Calculated properties

[DD-r2SCANH] Ga3AlPAs3 (space group Pmm2, #25), (001) in-plane biaxial strain of +1.5%: calculated minimum direct band gap = 1.773 eV
[TPSS] zinc-blende beryllium sulfide (space group F-43m, #216), (110) in-plane biaxial strain of -1.5%: calculated minimum direct band gap = 5.735 eV
[HSE06] Ga3PAs2 (space group P3m1, #156), uniaxial [0001] strain of +1.5%, laterally clamped: calculated minimum direct band gap = 1.565 eV
[r2SCAN] Ag2HfCl6 (space group R-3, #148): calculated minimum direct band gap = 3.567 eV
[PBEsol] CsTlPb2Cl6 (space group R3, #146): calculated minimum direct band gap = 2.639 eV
[r2SCAN] Cs4AuCuAs2 (space group C2/m), at 2 GPa: calculated minimum direct band gap = 1.163 eV
[PBEsol] α-PbO2-type germanium dioxide, (001) in-plane biaxial strain of +1.5%, no out-of-plane cell relaxation: calculated minimum direct band gap = 1.546 eV [experiment: unstrained GeO2 (rutile, P42/mnm): band gap 4.68 eV]
[DD-RSH-CAM] Rb2BaSn2Te4 (space group C2/m, #12), with the lattice vectors of Cs2BaSn2Te4: calculated minimum direct band gap = 1.383 eV
[GAM] 2H-tungsten disulfide, uniaxial [11-20] strain of +3%, laterally clamped: calculated minimum direct band gap = 1.594 eV [experiment: unstrained WS2 (P63/mmc): smallest direct gap 1.97 eV (spectroscopic ellipsometry)]
[PBEsol] Rb2Li2CaZnSe4 (space group C222), +2.25% shear strain between [010] and [001]: calculated minimum direct band gap = 2.315 eV
[DD-RSH-CAM] CaHe2TiF6 (space group Fm-3m, #225), with the lattice vectors of CaHe2ZrF6: calculated minimum direct band gap = 11.99 eV
[DD-r2SCANH] HfSeH2 (space group R3m, #160), (0001) in-plane biaxial strain of -1.5%: calculated minimum direct band gap = 1.291 eV